{"compound": "Sr6AlInO2", "space_group": "Fm-3m", "method": "rSCAN", "calculated VBM–CBM gap [eV]": 0.0}
{"compound": "Bi2O2S", "space_group": "Pnnm", "system": "(001) surface, 7.6 Å film", "method": "vdW-DF3-opt1", "electron affinity (EA) [eV]": 3.5}
{"compound": "Mg3Hf2TiN6", "system": "(100) film, about 13 Å thick (on the ordered crystal's own axes), with Zn for the outermost Mg", "method": "HSE06", "electron affinity (EA) [eV]": 2.8}
{"compound": "Sr2AlBiO6", "space_group": "P21/c", "system": "neutral Bi vacancy, 40-atom cell", "method": "DD-RSH-CAM", "calculated widest band gap in the vicinity of the Fermi level [eV]": 1.821, "calculated ε(lowest unoccupied) − ε(highest occupied) [eV]": 1.124, "net magnetic moment of the simulation cell (spin only) [μ_B]": 5, "max. atomic spin moment ms [μ_B]": 0.797}
{"compound": "Zr2Nb3Fe", "space_group": "R-3m", "system": "substitutional Ta impurity at the Nb site, 1 in 12", "method": "HSE06", "mean density of states in a window of roughly ±0.4 eV centred on EF [states/eV per atom]": 0.622}
{"compound": "La2Cr2CSi2", "space_group": "I4/mmm", "method": "PBEsol", "average volume per atom [Å3/atom]": 18}
{"compound": "CaPd2SiP", "space_group": "I4mm", "method": "r2SCAN-L", "remark": "doubtful: it includes the strain energy of another functional's geometry", "ΔEf [eV/atom]": -0.8}
{"compound": "enargite-type Cu3SbS4", "system": "substitutional Cr impurity at the Sb site, 1 in 4", "method": "r2SCAN", "mean density of states in a window of roughly ±0.4 eV centred on EF [states/eV per atom]": 0.361, "spin polarization near EF [%]": 14.43, "net magnetic moment of the simulation cell (spin only) [μ_B]": 1.561, "max. atomic spin moment ms [μ_B]": 2.252}
{"compound": "PdCu8", "system": "(100)-cut slab, about 12 Å thick ({110} on the underlying cubic axes), with Au for the outermost Cu", "method": "HSE06", "remark": "doubtful", "vacuum work function [eV]": 4.9}
{"compound": "Mg2Y3In", "space_group": "P4/mmm", "system": "(110) facet, 10.6 Å film", "method": "PBEsol", "vacuum work function [eV]": 3.7}
{"compound": "MnAuAg", "space_group": "I4mm", "method": "HSE06", "remark": "doubtful: it includes the strain energy of another functional's geometry", "ΔEf [eV/atom]": -0.2}
{"compound": "Zr2Sb", "space_group": "I4/mmm", "method": "optB86b-vdW", "remark": "doubtful: it includes the strain energy of another functional's geometry", "ΔEf [eV/atom]": -0.7}
{"compound": "V2Ru3Zn", "space_group": "P4/mmm", "system": "substitutional Cu impurity at the Ru site (next to 6 Ru and 8 V), 1 in 12", "method": "r2SCAN", "mean density of states in a window of roughly ±0.4 eV centred on EF [states/eV per atom]": 0.483}
{"compound": "BaTeSe", "space_group": "Imm2", "system": "neutral Ba vacancy (next to 3 Se and 4 Te), 36-atom cell", "method": "HSEsol", "mean density of states in a window of roughly ±0.4 eV centred on EF [states/eV per atom]": 0.194}
{"compound": "SrZn2P2", "space_group": "P-3m1", "system": "(11-20) surface, 6.1 Å film", "method": "HSE06", "calculated Eg (direct) [eV]": 1.536, "lab value": "bulk SrZn2P2 (P-3m1): smallest direct gap 1.89 eV (powder, diffuse reflectance)"}
{"compound": "Ti2Ga", "space_group": "I4/mmm", "system": "neutral Ga-on-Ti antisite, 27-atom cell", "method": "PBEsol", "mean density of states in a window of roughly ±0.4 eV centred on EF [states/eV per atom]": 0.846}
{"compound": "Co4Ni5", "space_group": "I4/mmm", "system": "(100) facet, 14.7 Å film", "method": "HSE06", "mean density of states in a window of roughly ±0.2 eV centred on EF [states/eV per atom]": 0.209, "spin polarization near EF [%]": 15.70, "max. atomic spin moment ms [μ_B]": 2.246}
{"compound": "La2PtCuGe4", "space_group": "Amm2", "system": "(010) facet, 10.9 Å film", "method": "N12", "mean density of states in a window of roughly ±0.2 eV centred on EF [states/eV per atom]": 0.505}
{"compound": "Ta4VMn5", "space_group": "P4/mmm", "system": "(101) facet, 8.8 Å film", "method": "r2SCAN+rVV10", "surface energy σ [J m-2]": 4.1}
{"compound": "IrAl6Si2", "space_group": "P31m", "system": "substitutional Ag impurity at the Ir site, 1 in 6", "method": "SCAN", "remark": "doubtful: it includes the strain energy of another functional's geometry", "energy of substitution [eV]": 3.3}
{"compound": "Sn3Ge4Si3", "space_group": "Imm2", "system": "Sb substituting for Sn (site 2 of 3), 1 in 9", "method": "HSE06", "remark": "doubtful: it includes the strain energy of another functional's geometry", "energy of substitution [eV]": 0.9}
{"compound": "rock-salt CrN", "space_group": "Fm-3m", "method": "r2SCAN", "remark": "not the ground state", "a [Å]": 4.191, "crystal density [g/cc]": 5.955, "average nearest-neighbor distance ⟨dNN⟩ [Å]": 2.096, "separation of the closest pair of atoms [Å]": 2.096, "lab value": "a = 4.16 Å (carlsbergite), density 6.12 g/cm³ (fcc)"}
{"compound": "Co6GaAl5", "space_group": "Cmmm", "method": "PBEsol", "elastic-constant Debye temperature TD [K]": 606.5}
{"compound": "HfTiAu10Zn8", "space_group": "I4/mmm", "method": "r2SCAN", "ΔEf [eV/atom]": -0.3}
{"compound": "CaPdAu", "space_group": "C2/m", "method": "HSE06", "mean density of states in a window of roughly ±0.4 eV centred on EF [states/eV per atom]": 0.282}
{"compound": "B5N3P2", "space_group": "Imm2", "method": "AM05", "calculated ε(lowest unoccupied) − ε(highest occupied) [eV]": 0.000}
{"compound": "CaN6", "space_group": "Fddd", "method": "HSE06", "calculated widest band gap in the vicinity of the Fermi level [eV]": 4.781, "calculated ε(lowest unoccupied) − ε(highest occupied) [eV]": 4.781}
{"compound": "Fe4CoAl", "space_group": "P4/mmm", "system": "(101) surface, 10.7 Å film", "method": "HSE06", "mean density of states in a window of roughly ±0.2 eV centred on EF [states/eV per atom]": 0.269, "spin polarization near EF [%]": -12.49, "max. atomic spin moment ms [μ_B]": 3.289}
{"compound": "Ag3CuAl3", "space_group": "I4mm", "system": "substitutional Li impurity at the Ag site (next to 4 Ag, 5 Al and 4 Cu), 1 in 15", "method": "MACE-MPA-0 (machine-learned potential)", "energy of substitution [eV]": -0.5}
{"compound": "TiGeO4", "space_group": "Pmc2_1", "system": "substitutional Se impurity at the O site (next to 2 Ge and 1 Ti), 1 in 16", "method": "vdW-DF2", "remark": "doubtful: it includes the strain energy of another functional's geometry", "energy of substitution [eV]": 2.7}
{"compound": "AsP2S6", "space_group": "P-31m", "method": "LDA", "mean density of states in a window of roughly ±0.4 eV centred on EF [states/eV per atom]": 0.341}
{"compound": "AuNbS3", "space_group": "P2_1/m", "system": "isolated sheet, 1 layer", "method": "rVV10", "calculated VBM–CBM gap [eV]": 0.3}